Crystal; Symmetry; Case; Method; Result; experiment
CdPbSe₂; P3m1; -; rev-vdW-DF2; formation energy -0.5 eV atom⁻¹; -
In2AlAsSb2; P3m1; at 4 GPa; PBE0; computed band gap 0.9 eV; -
MgZn5O6; P3m1; +1% uniaxial strain along [1-100]; PET-MAD-S 1.6 (machine-learned potential); "strain energy 0.394 meV/atom; σ_uniaxial (tensile > 0) 1.151 GPa"; -
SnHfSr₂O₆; Fm3̄m; on the lattice of Sr2TiSnO6; DFT-PBE; "mean NN distance 2.179 Å; ⟨dNN⟩ (Hf site, 6-fold coordination) 2.016 Å"; -
cubic HfO2; Fm-3m; -; LAK; computed Eg^dir 4.483 eV; HfO2 (phase not stated): smallest direct gap = 5.9 eV
K5SrCaP3; I-4m2; -; revPBE+D3(BJ); computed band gap 0.5 eV; -
Bi₃Tl₂LiSe₆; C2/m; +0.75% biaxial strain in the (010) plane; DFT-PBE; "lattice parameter a 14.84 Å; unit-cell edge length b 4.247 Å; unit-cell edge length c 12.46 Å; ρ 7.195 g cm⁻³; mean NN distance 2.980 Å; shortest Tl–neighbor distance in the first coordination shell 3.202 Å"; -
Zr3Ag; Pm-3m; -; DFT-PBEsol; cell volume per atom 20 Å^3/atom; Zr3Ag (P4/mmm): volume = 20.78 Å³/atom (diffraction)